First-principles data

| compound | space group | method | atomic volume [A^3/atom] | observed |
|---|---|---|---|---|
| beta-Sn | I4₁/amd | SevenNet-l3i5 (machine-learned potential) | 28.4 | volume 27.05 Å³/atom (diffraction) |